DFT results

In the lab, unstrained TiO2 (I41/amd) shows a volume of 11.36 Å³/atom (diffraction). We ran Buckingham (force field) on anatase TiO₂ (-1% biaxial strain in the (001) plane) and found that its cell volume per atom is 11.2 Å³/atom.
As measured, unstrained Pd (Fm-3m) has a volume of 14.71 Å³/atom (diffraction). When face-centered cubic Pd (+2.25% biaxial strain in the (001) plane) is calculated with GFN1-xTB (tight binding), the cell volume per atom is 15.8 Å³/atom.
Experimentally, WC (P-6m2) at ambient pressure has a volume of 10.32 Å³/atom (diffraction). When hexagonal WC (at 2.5 GPa) is calculated with r2SCAN, the cell volume per atom is 10.4 Å³/atom.
We ran PBE on Ag2CuAl in P3m1 and found that its cell volume per atom is 15.9 Å³/atom.